DFT results

## rutile SnO$_2$ (space group P4$_2$/mnm, tetragonal), Se substitutional on O (Se$_\text{O}$), x_Se = 12.5%
HSE06 hybrid DFT results
remark: doubtful
calculated widest gap near the Fermi level: 0.693 eV
calculated gap between filled and empty levels: 0.693 eV
lab value: undoped SnO2 (P42/mnm): band gap 3.6 eV (300 K, optical)

## HfTaTe$_2$Se$_2$ (space group P2/m, monoclinic)
DFT-LDA results
density of states within about 0.4 eV of the Fermi level: 0.450 states/eV per atom

## Ba$_2$CdH$_6$ (space group I4/mmm, tetragonal), neutral vacant H site (Va$_\text{H}$) (2-fold site), 36 atoms per supercell
mBEEF results
largest spin moment on one atom: 0.050 μB

## purple plague (AuAl2) (space group Fm-3m), Zr substituting for Al, 1 in 32
DFT (PBEsol) results
remark: doubtful
substitution energy: 0.45 eV

## MgSc2Ni (space group P4/mmm), neutral Sc-on-Ni antisite, 32-atom cell
optPBE-vdW results
density of states within about 0.4 eV of the Fermi level: 0.934 states/eV per atom

## Zr$_4$CuSe$_4$S$_4$(001) surface (space group F$\bar{4}$3m, cubic), 15.6-Å-thick slab
r²SCAN+SOC results
calculated band gap: 0.00 eV

## Mn2CoFe3 (space group P-3m1)
MEAM (force field) results
shear modulus (Hill average): 71.76 GPa
Young's modulus (Hill average): 189.2 GPa
highest zone-centre vibration of the computed cell: 280.2 cm⁻¹
energy of mixing from CoFe and MnFe in the Pm-3m structure: -16.73 meV/atom
Poisson's ratio (Hill average): 0.318
longitudinal speed of sound in a polycrystal: 5.843 km/s

## K2WO3S (space group P-1), Sb substituting for S, 1 in 4
r2SCAN meta-GGA results
net spin moment of the cell: 1 μB
largest spin moment on one atom: 0.343 μB

## ordered Mg$_{0.5}$Hg$_{0.25}$Zn$_{0.25}$S (space group I$\bar{4}$2m, tetragonal)
DFT (PBEsol) results
hole mass (harmonic mean over directions): 0.434 m_e
shear modulus (Hill average): 20.51 GPa
Young's modulus (Hill average): 55.53 GPa
elastic constant C11: 80.39 GPa
elastic constant C12: 56.98 GPa
elastic constant C13: 54.69 GPa

## Ta$_9$Nb$_2$(001) surface (space group C2/m, monoclinic), 10.9-Å-thick slab
r2SCAN meta-GGA results
work function: 3.73 eV

## MgPd2As (space group Pnma), neutral Mg vacancy, 32-atom cell
HSE12 results
density of states within about 0.4 eV of the Fermi level: 0.264 states/eV per atom

## Zr$_6$AuAg (space group Pm$\bar{3}$, cubic)
r2SCAN meta-GGA results
density of states within about 0.4 eV of the Fermi level: 1.015 states/eV per atom